DFT results

At the LDA level, CoCu [Pm-3m] shows an average DOS within approximately ±0.2 eV of the Fermi level of 0.852 states/eV per atom, an average electron speed at the Fermi level of 3.174 10⁵ m/s, a degree of spin polarisation around E$_F$ of -74.47 % and a largest single-site spin moment (m$_{max}$) of 1.368 μB.
At the LDA level, PtSnTe$_4$ [P$\bar{3}$m1] shows an average DOS within approximately ±0.2 eV of the Fermi level of 0.534 states/eV per atom.
According to PET-OMAD-S (machine-learned potential), InP [P-6m2] has a polycrystalline shear modulus in the Voigt-Reuss-Hill approximation of 22.96 GPa, a Hill Young's modulus E$_H$ of 62.11 GPa, a relative energy vs. the sphalerite-type polymorph of 340.5 meV per atom, a Poisson's ratio (Voigt–Reuss–Hill average) of 0.353, an isotropic aggregate V$_P$ of 4.192 km s⁻¹ and a transverse wave speed c$_T$ in a polycrystalline solid of 2.000 km s⁻¹. As measured, InP (F-43m) has a shear modulus of 34.3 GPa (isotropic average of measured elastic constants), a Young's modulus of 89 GPa, a Poisson's ratio of 0.36, a longitudinal speed of sound of 5.16 km/s and a transverse speed of sound of 3.1 km/s.
At the HSE06@PBE level, ordered W$_{0.25}$Mo$_{0.75}$STe [Pm] (+3% biaxial strain in the (001) plane) shows a calculated lowest direct band-gap energy E$_{dir}$ of 1.512 eV.
According to r2SCAN+rVV10, B1 SY has an average DOS within approximately ±0.2 eV of the Fermi level of 0.431 states/eV per atom and an average electron speed at the Fermi level of 9.235 10⁵ m/s.
At the SevenNet-0+D3(BJ) (machine-learned potential) level, AgF$_2$Li [I$\bar{4}$2d] (remark: doubtful: it relaxed to a cell whose proportions differ from the given one's by over 8%) shows a volume of 13.1 Å3/atom.
At the PET-MAD-S 1.6 (machine-learned potential) level, Ag$_4$LiSb$_2$ [R$\bar{3}$m] shows a lowest q = 0 optical phonon frequency ν$_{opt}$ (minus sign if imaginary) of 28.11 cm-1.
According to PBEsol, CuAu-I ordered In$_{0.5}$Ga$_{0.5}$As (-0.8% biaxial strain in the (001) plane) has a lowest q = 0 optical phonon frequency ν$_{opt}$ (minus sign if imaginary) of 57.24 cm-1.